First-principles data

According to DFT-HSE06, YBiZrO5 (space group R3m) has a calculated direct band gap of 4.23 eV.
According to DFT-HSE06, NaRaH3 (space group Imma) has a calculated direct band gap of 3.24 eV.
According to r2SCAN+U, CuAu2O4 (space group I41/a) has a calculated direct band gap of 1.44 eV.
At the DFT-HSE06 level, BeZn8As6 (space group Pmma) shows a calculated direct band gap of 0.67 eV.
According to DFT-HSE06, KYHf3CN4 (space group R-3m) has a calculated direct band gap of 1.62 eV.
As measured, In6Se7 (P21/m) has a smallest direct gap of 0.81 eV (20 K, microthermoreflectance). According to DFT-HSE06, In6Se7 (space group P21/m) has a calculated direct band gap of 0.31 eV.
According to DFT-HSE06, Ba2PN3 (space group Cmce) has a calculated direct band gap of 2.49 eV.
At the r2SCAN+rVV10 level, Sb4SeS5 (space group Pmn21) shows a calculated direct band gap of 1.43 eV.
According to DFT-HSE06, Ga8Ge2As8H9Cl8F (space group P3m1) has a calculated direct band gap of 1.24 eV and a calculated energy gap including spin-orbit interaction of 1.13 eV.
According to DFT-HSE06, MgZn3Se4 (space group I-42m) has a calculated direct band gap of 2.68 eV.
According to DFT-HSE06, KMgBr3 (space group R-3) has a calculated direct band gap of 5.56 eV.
According to DFT-HSE06, HgCdTe2 (space group R3m) has a calculated direct band gap of 0.54 eV.
According to HSE06+D3, CaGa2Te4 (space group R-3m) has a calculated direct band gap of 0.27 eV, a D_calc of 5.28 g/cm³ and a signed distance to the hull of all other phases (positive above) of 103 meV atom⁻¹.
According to DFT-HSE06, GaGe2SbTe6 (space group P1) has a calculated direct band gap of 0.90 eV.
According to DFT-HSE06, K3AgAl4O8 (space group P21/c) has a calculated direct band gap of 3.86 eV.
At the DFT-HSE06 level, Cs2Cd2InAlTe6 (space group C2) shows a calculated direct band gap of 2.13 eV, a D_calc of 4.78 g/cm³ and a signed distance to the hull of all other phases (positive above) of 11 meV atom⁻¹.
At the DFT-HSE06 level, LiSi2P3 (space group Cmc21) shows a calculated direct band gap of 2.38 eV, a D_calc of 2.27 g/cm³ and a signed distance to the hull of all other phases (positive above) of 5 meV atom⁻¹.
At the DFT-HSE06 level, SrLaAgTe3 (space group Pnma) shows a calculated direct band gap of 1.61 eV.
According to DFT-HSE06, Ba3BO4F (space group I4/mcm) has a calculated direct band gap of 5.06 eV.
At the DFT-HSE06 level, Y2O2Te (space group I4/mmm) shows a calculated direct band gap of 3.05 eV and a D_calc of 5.88 g/cm³.
At the DFT-HSE06 level, M-fergusonite TbNbO4 (remark: 4f levels left out) shows a calculated direct band gap of 5.37 eV.
According to HSEsol, Ga4GeS4 (space group Pa-3) has a calculated direct band gap of 2.94 eV, a calculated energy gap including spin-orbit interaction of 2.90 eV, a D_calc of 4.30 g/cm³ and a signed distance to the hull of all other phases (positive above) of 2 meV atom⁻¹.
As measured, PbSnO3 (Fd-3m) has a band gap of 2.8 eV (powder, UV-vis diffuse reflectance). At the DFT-HSE06 level, PbSnO3 (space group R3c) shows a calculated direct band gap of 3.77 eV.
According to DFT-HSE06, MgBeF4 (space group Cmcm) has a calculated direct band gap of 9.78 eV.
According to r2SCAN+U, γ-Bi2MoO6 has a calculated direct band gap of 2.49 eV.
According to DFT-HSE06, AgNiCoO4 (space group Pnma) has a calculated direct band gap of 1.36 eV.
At the DFT-HSE06 level, Hf3TiO8 (space group P-1) shows a calculated direct band gap of 4.66 eV.
In experiments on Bi2Ti2O7 (Fd-3m), the band gap is 3.0 eV. According to r2SCAN+rVV10, Bi2Ti2O7 (space group Ima2) has a calculated direct band gap of 3.04 eV.
At the DFT-HSE06 level, SnGeTe2 (space group R3m) shows a calculated direct band gap of 1.06 eV.
In experiments on AgAlSe2 (I-42d), the band gap is 2.55 eV. According to DFT-HSE06, AgAlSe2 (space group P212121) has a calculated direct band gap of 2.53 eV.
At the DFT-r2SCAN level, CoAl3O6 (space group R3) shows a calculated direct band gap of 2.47 eV.
At the r2SCAN+rVV10 level, CsIn3Sb2Te2 (space group I-4m2) shows a calculated direct band gap of 0.55 eV.